## tetragonal strontium hafnate, -1.5% uniaxial strain along [110]
PET-MAD-S 1.6 (machine-learned potential) results
atomic volume: 14 Å³ per atom

## molybdenum ditelluride (C2/m)
rVV10 results
atomic volume: 27 Å³ per atom
expt.: MoTe2 (P63/mmc): volume = 24.96 Å³/atom (diffraction)